Computed values

According to MACE-MPA-0+D3(BJ) (machine-learned potential), hexagonal Al2SSe (P-6m2) (+2.25% equibiaxial strain in (0001)) has an atomic volume of 23 Å3/atom. According to MACE-MPA-0 (machine-learned potential), C15 Mo2Zr (Fd-3m) has an atomic volume of 18 Å3/atom. Measurements on it find a volume of 17.92 Å³/atom (diffraction).